DFT results

## zinc-blende GaN (F-43m), +0.75% uniaxial strain along [111]
GGA-PBE results
volume: 11.8 Å³ per atom
observed: unstrained GaN (P63mc): volume 11.52 Å³/atom (diffraction)

## alpha-cristobalite SiO2 (P41212), +2.25% shear strain between [110] and [001]
HSE06@PBE results
calculated smallest direct gap: 7.390 eV
observed: unstrained SiO2 (P42/mnm): optical gap 8.75 eV (single crystal, 290 K, optical absorption threshold)

## HfO2 (P4_2/nmc, #137), (001) in-plane biaxial strain of +1%
CHGNet 0.3.0 (machine-learned potential) results
energy relative to the unstrained cell: 3.723 meV/atom
mean in-plane stress, positive in tension: 5.265 GPa

## CsAuO (Cmcm, #63)
GGA-PBE results
formation energy: -0.82 eV per atom